DFT-LDA predicts that Ag4ClI3 (P3m1) (+1% uniaxial deformation along [11-20]) has a me* of 0.20 m0.
PBE+D3(BJ) gives Hf2S2SeTe (Pm) a Hf-site bond length averaged over the 6 nearest neighbours of 2.673 angstrom.
GGA-PBE gives Cu (copper) a ρ of 8.838 g/cc, an average nearest-neighbor distance ⟨dNN⟩ of 2.565 angstrom, a length of lattice vector a of 3.628 angstrom and a Cu-site bond length averaged over the 12 nearest neighbours of 2.565 angstrom. As measured, it has a density of 8960 kg/m³ (at STP) and a = 3.615 Å (fcc).
PBE+U predicts that CsO4SrV (P2_12_12_1) has a length of lattice vector a of 5.970 angstrom, a b of 8.125 angstrom and a length of lattice vector c of 10.95 angstrom.
GGA-PBEsol predicts that HfPd3 (R-3m) has a mean atomic volume of 15.5 Å³/atom. As measured, HfPd3 (P63/mmc) has a volume of 15.57 Å³/atom (diffraction).
HSE03 gives Al2NP (Pmn2_1) a calculated min. direct gap of 0.803 eV.
PBE+D3(BJ) gives Hf2S8SnZr (P2/m) (biaxial ε∥ = +3.6%, (001) plane) an E_strained − E_unstrained of 24.39 meV/atom and a mean biaxial stress (tension positive) of 4.838 GPa.
MACE-MPA-0 (machine-learned potential) gives Bi2FeO6Ru (C2/m) (pressurized to 4.5 GPa) a mean atomic volume of 12.6 Å³/atom.
GGA-PBEsol gives GaN (gallium nitride) (biaxial ε∥ = +2.4%, (11-20) plane) an E_strained − E_unstrained of 15.49 meV/atom and a mean biaxial stress (tension positive) of 8.913 GPa.
r2SCAN meta-GGA predicts that N4NbZr3 (P4/mmm) has a mean atomic volume of 11.7 Å³/atom.
GGA-PBEsol predicts that Cd2MgS3 (P3m1) has a C33 of 94.28 GPa, a C44 of 15.35 GPa, a VRH Poisson's ratio of 0.367, a longitudinal sound velocity vl (polycrystalline) of 4.593 km/s, a S-wave velocity of the polycrystalline material of 2.107 km/s and a ΘD (elastic) of 244.9 K.
GGA-PBEsol predicts that HfN3TiV (P3m1) has an electronic DOS in a window of about ±0.2 eV centered on the Fermi energy of 0.486 states/eV per atom.
DFT-LDA predicts that BKLi2N2 (I4/mmm) has a mean atomic volume of 11.0 Å³/atom.
GFN1-xTB (tight binding) predicts that 2H graphite (carbon) (biaxially strained by +3% in the (0001) plane, cell otherwise fixed) (remark: doubtful: differences from other cells or methods may come from unequal k-meshes, smearings or other settings; without LO-TO splitting) has an ω_max(Γ) of 1244 1/cm. As measured, unstrained C (graphite, P63/mmc) has a highest zone-centre phonon of 1588 cm⁻¹ (E1u infrared-active mode, infrared spectroscopy).
GGA-PBEsol gives YZn2 (Fd-3m) a ρ of 6.654 g/cc, an average nearest-neighbor distance ⟨dNN⟩ of 2.841 angstrom, a length of lattice vector a of 7.597 angstrom and an Y-site bond length averaged over the 16 nearest neighbours of 3.185 angstrom.
PBE+D3(BJ) gives InGa3Se2S2 (P3m1) (+1.5% uniaxial strain along [1-100]) a mean atomic volume of 24.4 Å³/atom.
GGA-PBEsol predicts that hcp aluminum (+4.5% [1-100]/[11-20] shear strain) has an average nearest-neighbor distance ⟨dNN⟩ of 2.785 angstrom, a shortest Al–neighbor distance in the first coordination shell of 2.785 angstrom and a d_max from Al to its first coordination shell of 2.896 angstrom.
PBE+U gives KGd3F10 (Fm-3m) a length of lattice vector a of 11.90 angstrom.
GGA-PBEsol predicts that As2BIn3P2 (Pmm2) has an incompressibility of 70 GPa.
PET-OMat-S (machine-learned potential) predicts that Co3Ge4Pd (Pm) has a lowest zone-center optical phonon frequency (negative if imaginary) of 97.13 1/cm.
GGA-PBEsol predicts that TiOF (titanium(III) oxyfluoride) (R-3m) (biaxial ε∥ = -1%, (0001) plane) has a calculated bandgap of 0.00 eV.
GGA-PBEsol predicts that Al4AsP2Sb (Pmm2) (remark: doubtful: it includes the strain energy of another functional's geometry) has an E_form of -0.39 eV per atom.
HSE06 hybrid DFT gives AlIn3N6Sc2 (C2/m) (+3.38% [100]/[010] shear strain) a calculated min. direct gap of 3.374 eV.
HSE06@PBE gives cristobalite-like boron phosphate (uniaxial strain ∥ [100]: +1%, transverse dimensions constant) a calculated min. direct gap of 9.704 eV.
GGA-PBE gives InAlP2 (P-4m2) (-1.5% biaxial strain in the (001) plane) a calculated bandgap of 1.51 eV. When In0.5Al0.5P (zincblende random alloy, F-43m) is measured, the smallest direct gap is 2.6 eV (film, low-temperature optical absorption).
DFT-LDA gives Cl3KPb (Pm-3m) a hole eff. mass (directional harmonic avg.) of 0.181 m0, a modulus of rigidity (Hill average) of 9.14 GPa, an E_Hill of 24.78 GPa, a C11 of 70.24 GPa and a C12 of 7.64 GPa.
GGA-PBEsol predicts that AsCoRh (Pnma) (uniaxial strain ∥ [010]: +3.6%, transverse dimensions constant) has a net spin moment of 0.15 μB/atom.
GGA-PBEsol gives an ultrathin sheet of BrFeNiP an average nearest-neighbor distance ⟨dNN⟩ of 2.194 angstrom, a thickness between the outermost atoms of 2.778 angstrom, a length of lattice vector a of 3.469 angstrom, a b of 3.709 angstrom and a Ni-site bond length averaged over the 8 nearest neighbours of 2.422 angstrom.
GGA-PBEsol predicts that CaSe4Y2 (Fd-3m) has a ρ of 4.242 g/cc, an average nearest-neighbor distance ⟨dNN⟩ of 2.806 angstrom, a length of lattice vector a of 11.87 angstrom and a Ca-site bond length averaged over the 4 nearest neighbours of 2.790 angstrom. Experimentally, CaSe4Y2 (Yb3Se4 type) has a density of 4.47 g/cm³ (X-ray).
r2SCAN meta-GGA gives HfMoCN (P3m1) an electronic DOS in a window of about ±0.2 eV centered on the Fermi energy of 0.342 states/eV per atom and a Fermi-surface average of vF of 4.006 10⁵ m/s.
GGA-PBE gives MnP-type iron arsenide (biaxial ε∥ = -1.2%, (010) plane) (remark: doubtful) an electronic DOS in a window of about ±0.2 eV centered on the Fermi energy of 0.362 states/eV per atom.
rigid-ion Morse (force field) predicts that O6Si2Sn (C2) (remark: doubtful: it relaxed to a cell whose proportions differ from the given one's by over 8%) has a mean atomic volume of 14.8 Å³/atom.